tetragonal intermetallic PtCu₂Al (P4/mmm, #123) was studied in r2SCAN meta-GGA, where its mean atomic volume equals 13.0 Å³ per atom.
Within DFT (PBEsol), monoclinic Zn₂MgAsClI₂ (Pm, #6) is found to have a mean atomic volume of 29.3 Å³ per atom.
orthorhombic intermetallic W₂PtPd₃ (Pmm2, #25) was studied in r2SCAN+SOC, where its mean atomic volume equals 14.9 Å³ per atom.
Within r2SCAN meta-GGA, orthorhombic intermetallic BaMgZn₂ (Amm2, #38) is found to have a mean atomic volume of 27.7 Å³ per atom.
orthorhombic ordered Cd₀.₄Zn₀.₆Se (Imm2, #44) was studied in r2SCAN meta-GGA, where its mean atomic volume equals 25.0 Å³ per atom.
spinel CdIn2O4 (Fd-3m) was studied in MACE-MPA-0+D3(BJ) (machine-learned potential), where its mean atomic volume equals 14.2 Å³ per atom. As measured, it has a volume of 13.75 Å³/atom (diffraction).
Sn6AsP5 (Cm) was studied in r2SCAN+rVV10, where its mean atomic volume equals 25.9 Å³ per atom.
Within DFT-LDA, BaPdSiGe2 (I4mm) (+3% biaxial strain in the (100) plane) is found to have a mean atomic volume of 20.7 Å³ per atom.
tetragonal intermetallic Mg₃Cu₂In (P4/mmm, #123) ((001) biaxial strain, ε = +1.5%) was studied in MS0, where its mean atomic volume equals 17.5 Å³ per atom.
Within DFT (PBEsol), tetragonal Sc₂InYN₄ (scandium indium yttrium nitride) (P4mm, #99) is found to have a mean atomic volume of 12.4 Å³ per atom.
orthorhombic Na₃HF₂ (Immm, #71) (+0.8% strain applied along the [001] axis) was studied in SevenNet-0 (machine-learned potential), where its mean atomic volume equals 13.3 Å³ per atom.
tetragonal intermetallic MoPt₃ (I4/mmm, #139) was studied in HSE06 hybrid DFT, where its mean atomic volume equals 15.0 Å³ per atom.